{"formula": "antifluorite dilithium telluride", "sg": "Fm-3m", "xc": "PBEsol", "V/N [Å³ per atom]": 22.3, "experimental value": "volume 22.93 Å³/atom (diffraction)"}
{"formula": "ZrTaC2", "sg": "Pmmn", "xc": "r2SCAN", "density [g cm⁻³]": 10.23, "average nearest-neighbor distance [Å]": 2.252, "unit-cell edge length a [Å]": 3.230, "unit-cell parameter b [Å]": 4.589, "c lattice constant [Å]": 6.488, "mean Zr-site bond distance (CN = 6) [Å]": 2.325}
{"formula": "Li2YBa", "sg": "P4/mmm", "xc": "r2SCAN", "average DOS within approximately ±0.4 eV of the Fermi level [states/eV per atom]": 1.172, "maximum zone-centre vibrational frequency of the computational cell [cm-1]": 287.6}
{"formula": "ordered Si0.5Ge0.5", "sg": "P-3m1", "case": "-1.5% isotropic strain within the (0001) plane", "xc": "M05", "calculated E_g [eV]": 1.64, "experimental value": "Si0.5Ge0.5 (alloy, amorphous): optical gap 1.43 eV (film, hydrogenated a-Si,Ge:H, about 50 at.% Ge, magnetron sputtered, Tauc plot)"}
{"formula": "CdBaOPo", "sg": "P63mc", "xc": "r²SCAN+D3(BJ)-ATM", "remark": "doubtful: it includes the strain energy of another functional's geometry", "formation enthalpy [eV/atom]": -1.63}
{"formula": "ordered Sn0.875Ge0.125", "sg": "I-42m", "xc": "GFN1-xTB (tight binding)", "remark": "doubtful", "lowest zone-centre optic mode frequency (negative when imaginary) [cm-1]": -67.26}
{"formula": "ZnAuPdCa", "sg": "R3m", "xc": "PET-MAD-S 1.6 (machine-learned potential)", "remark": "without LO-TO splitting", "highest phonon wavenumber at q = 0 (without LO–TO splitting) [cm-1]": 200}
{"formula": "Si2Ge3C", "sg": "Imm2", "case": "-0.5% biaxial strain in the (001) plane", "xc": "MS-B86bl", "average DOS within approximately ±0.2 eV of the Fermi level [states/eV per atom]": 0.028, "E_strain [meV per atom]": 0.764, "mean biaxial stress (tension positive) [GPa]": -0.982}
{"formula": "TlSrCsI6", "sg": "P312", "xc": "r2SCAN", "V/N [Å³ per atom]": 54.3}
{"formula": "CaTiN2", "sg": "Pmmn", "xc": "PBEsol", "lowest zone-centre optic mode frequency (negative when imaginary) [cm-1]": 118.8, "lattice thermal conductivity (κ_xx + κ_yy + κ_zz)/3 at room temperature [W m⁻¹ K⁻¹]": 7.422, "direction-averaged lattice contribution to the thermal conductivity at room temperature with every element isotopically pure [W m⁻¹ K⁻¹]": 7.490}
{"formula": "Co5W", "sg": "P-62m", "xc": "EAM (force field)", "lowest zone-centre optic mode frequency (negative when imaginary) [cm-1]": 114.4}
{"formula": "A15 vanadium-gallium", "sg": "Pm-3n", "case": "+1.8% [110]/[001] shear strain", "xc": "HSE06", "remark": "doubtful: the cells may differ in a second way, such as a distortion that only some of them made, so their differences needn't come from the stated change; without LO-TO splitting", "highest phonon wavenumber at q = 0 (without LO–TO splitting) [cm-1]": 270}
{"formula": "Zr3Ge", "sg": "Pm-3m", "xc": "HSE06", "remark": "doubtful: it includes the strain energy of another functional's geometry", "formation enthalpy [eV/atom]": -0.38}
{"formula": "InAl3AsSb3", "sg": "Cm", "case": "+2% biaxial strain in the (001) plane", "xc": "r²SCAN+D4", "calculated E_g [eV]": 0.67}
{"formula": "Ca2Ag3", "sg": "Immm", "case": "on the lattice of Ca2Pd3", "xc": "HSE12s", "average DOS within approximately ±0.2 eV of the Fermi level [states/eV per atom]": 0.438}
{"formula": "CoNiAg4", "sg": "P4/mmm", "xc": "MACE-MPA-0 (machine-learned potential)", "bulk modulus B_0 [GPa]": 106}
{"formula": "VIr7", "sg": "Fm-3m", "xc": "SevenNet-0 (machine-learned potential)", "polycrystalline shear modulus in the Voigt-Reuss-Hill approximation [GPa]": 71.78, "isotropic Young's modulus in the Voigt–Reuss–Hill (VRH) scheme [GPa]": 199.8, "C11 [GPa]": 362.3, "C12 [GPa]": 281.0, "C44 [GPa]": 105.0, "Poisson's ratio (Voigt–Reuss–Hill average)": 0.392}
{"formula": "Cd2Mg4S3Se3", "sg": "P3m1", "xc": "PBEsol", "directionally averaged hole effective mass (harmonic mean) [m_0]": 0.417, "polycrystalline shear modulus in the Voigt-Reuss-Hill approximation [GPa]": 16.16, "isotropic Young's modulus in the Voigt–Reuss–Hill (VRH) scheme [GPa]": 43.99, "C11 [GPa]": 76.74, "C12 [GPa]": 45.49}
{"formula": "Sc2CSe", "sg": "P63/mmc", "xc": "PBEsol", "remark": "doubtful", "room-temperature resistivity [micro-ohm cm]": 48.0}
{"formula": "Sc4Al3InO12", "sg": "P-1", "xc": "HSE06", "V/N [Å³ per atom]": 9.9}
{"formula": "Zn3Be2SSe4", "sg": "R3m", "case": "under 4 GPa", "xc": "r2SCAN", "(V − V_0)/V_0 [%]": -4.850}
{"formula": "MgCdHg3Te5", "sg": "R3m", "xc": "r2SCAN", "remark": "doubtful", "lattice thermal conductivity (κ_xx + κ_yy + κ_zz)/3 at room temperature [W m⁻¹ K⁻¹]": 1.145, "κ_ph(300 K) perpendicular to the c axis [W m⁻¹ K⁻¹]": 1.335, "κ_L,c(300 K) [W m⁻¹ K⁻¹]": 0.765, "direction-averaged lattice contribution to the thermal conductivity at room temperature with every element isotopically pure [W m⁻¹ K⁻¹]": 1.151}
{"formula": "ordered NaInTe0.5Se1.5", "sg": "C2", "xc": "PBEsol+D3(BJ)", "m_e* [m_0]": 0.20}
{"formula": "magnesium silicofluoride (MgSiF6)", "sg": "Fm-3m", "xc": "r²SCAN+D4", "remark": "without LO-TO splitting", "highest phonon wavenumber at q = 0 (without LO–TO splitting) [cm-1]": 745}
{"formula": "Mg2CaAs2", "sg": "P-3m1", "xc": "PBEsol", "V/N [Å³ per atom]": 22.9, "experimental value": "volume 23.26 Å³/atom (diffraction)"}
{"formula": "PtSr2H4", "sg": "I4/mmm", "xc": "BEEF-vdW", "Θ_D (elastic) [K]": 255.7}
{"formula": "zinc-blende cadmium(II) selenide", "case": "+1% isotropic strain within the (110) plane", "xc": "r2SCAN", "V/N [Å³ per atom]": 29.2, "experimental value": "unstrained CdSe (P63mc): volume 28.05 Å³/atom (diffraction)"}
{"formula": "Cu4Ni", "sg": "I4/m", "case": "-1.2% isotropic strain within the (001) plane", "xc": "PBEsol", "remark": "without LO-TO splitting", "highest phonon wavenumber at q = 0 (without LO–TO splitting) [cm-1]": 257}
{"formula": "In6As5N", "sg": "P31m", "xc": "BEEF-vdW", "remark": "without LO-TO splitting", "highest phonon wavenumber at q = 0 (without LO–TO splitting) [cm-1]": 440}
{"formula": "Rh2SrB2", "sg": "Fddd", "xc": "r2SCAN", "average DOS within approximately ±0.2 eV of the Fermi level [states/eV per atom]": 0.189}
{"formula": "Sn2Y2La2O", "sg": "I4/mmm", "xc": "PBEsol", "bulk modulus B_0 [GPa]": 74}
{"formula": "ordered Cs0.5K0.5ZnP", "sg": "P-3m1", "xc": "r2SCAN", "m_e* [m_0]": 0.44}